Computed values

In the lab, Mg0.25Zn0.75O (alloy, wurtzite, P63mc) shows a band gap of 3.8 eV (film, 300 K, optical absorption). With PBEsol, we obtain for MgZn₃O₄ in #121 a calculated minimum direct band gap of 1.189 eV.
Calculations on Sc2BiAlO6 in R3 with HSE06 yield a calculated minimum direct band gap of 3.693 eV.
With PBE0@PBE, we obtain for Li₇SbO₆ in #146 a calculated minimum direct band gap of 6.338 eV.
With PBEsol, we obtain for HfZr3O8 in P1 (-4.5% biaxial strain in the (001) plane) a calculated minimum direct band gap of 4.124 eV.
With HSE06@PBE, we obtain for GaAlSb₂ in #160 (-2% isotropic strain within the (0001) plane) a calculated minimum direct band gap of 1.348 eV.
Calculations on SrCdAsBr in #25 with r2SCAN yield a calculated minimum direct band gap of 0.782 eV.
In experiments on Tl2SnSe3 (Pnma), the band gap is 1.3 eV. With HSE06@PBE, we obtain for Tl₂SnSe₃ in #2 a calculated minimum direct band gap of 1.264 eV.
When InGaO3 (C2/m) is measured, the band gap is 3.3 eV (β-Ga2O3 type, approximate). Calculations on beta-InGaO₃ with PBE yield a calculated minimum direct band gap of 1.783 eV.
With HSE06@PBE, we obtain for RbCdF3 in Pm-3m (-0.75% biaxial strain in the (110) plane) a calculated minimum direct band gap of 6.633 eV.
With PBE0@PBE, we obtain for GeSi₂N₄ in #6 a calculated minimum direct band gap of 5.913 eV.
Calculations on Cs₂SiP₂ in #72 with HSE06@PBE yield a calculated minimum direct band gap of 2.379 eV.
With SCAN, we obtain for an ultrathin sheet of tungsten disulphide (biaxially strained in plane by +1.5%) a calculated minimum direct band gap of 1.743 eV.
Calculations on HfZrS₄ in #10 (+1% isotropic strain within the (100) plane) with PBE yield a calculated minimum direct band gap of 0.918 eV.
With HSE06@PBE, we obtain for Sn2GeSi7 in Cm a calculated minimum direct band gap of 1.126 eV.
Experimentally, LaAlO3 (R-3c) has a band gap of 5.6 eV (perovskite). Calculations on rhombohedral LAO in #167 with PBE+D3 yield a calculated minimum direct band gap of 3.914 eV.
With PBEsol, we obtain for octalithium stannate in #148 (+2% isotropic strain within the (10-10) plane) a calculated minimum direct band gap of 3.841 eV.